Computed values

Calculations on an yttrium substitutional on hafnium in tetragonal Hf4CuSi (P4/mcc, No. 124) (1 out of 16) with PET-OMat-S (machine-learned potential) yield a ΔE_sub of 0.6 eV. With PBEsol, we obtain for orthorhombic ordered Cd0.6Zn0.4S0.6Se0.4 (100) (Imm2, No. 44) (6.0-Å-thick slab) a CBM depth below vacuum of 4.0 eV. With r2SCAN, we obtain for a neutral Si-on-Ga antisite in V5Ga2Si (Fmmm) (32-atom cell) a mean outward relaxation of the nearest neighbours around the defect of -0.046 Å and a maximum host-atom displacement of 0.082 Å. Calculations on trigonal CoCuSnBi (P3m1, No. 156) with HSE06 yield a theoretical VBM–CBM gap of 0.0 eV. Calculations on orthorhombic Ca2Al3 (100) (Fdd2, No. 43) (10.1-Å-thick slab) with PBEsol yield an E_vac − E_F of 3.2 eV. Calculations on tetragonal indium phosphate (100) (I-4, No. 82) (7.8-Å-thick slab) with PBEsol yield a theoretical minimum direct band gap of 3.393 eV. Calculations on a neutral vacancy on the cesium sublattice in monoclinic CsCuCdSe2 (C2/m, No. 12) (supercell size: 30 atoms, reference: pure elements) with AM05 (remark: doubtful: it includes the strain energy of another functional's geometry) yield a formation energy E_f of 2.7 eV. Calculations on cubic Rh2NiGe (Fm-3m, No. 225) with r2SCAN yield a N(E) within ~0.2 eV of E_F of 1.075 states/eV per atom, an average v_F of 2.058 10⁵ m/s, a spin polarization ratio near the Fermi energy of -82.48 % and a largest atomic spin magnetic moment of 0.828 μ_B. With r2SCAN, we obtain for Al substituting for In (site 2 of 4) in In4Ga3P3Sb4 (P1) (1 in 8) a theoretical maximum gap around the Fermi energy of 0.428 eV and a theoretical energy gap between occupied and unoccupied states of 0.428 eV. Calculations on a neutral vacancy on the antimony sublattice in triclinic copper antimony disulfide (P-1, No. 2) (supercell size: 32 atoms, reference: pure elements) with r2SCAN yield a formation energy E_f of 1.4 eV. Calculations on cubic YPo (Fm-3m, No. 225) with PBEsol yield a cell volume per atom of 31 Å³ per atom. When YPo (Fm-3m) is measured, the volume is 30.53 Å³/atom (diffraction). With rigid-ion Morse (force field), we obtain for trigonal ZrGe2O6 (P-31m, No. 162) a cell volume per atom of 10 Å³ per atom.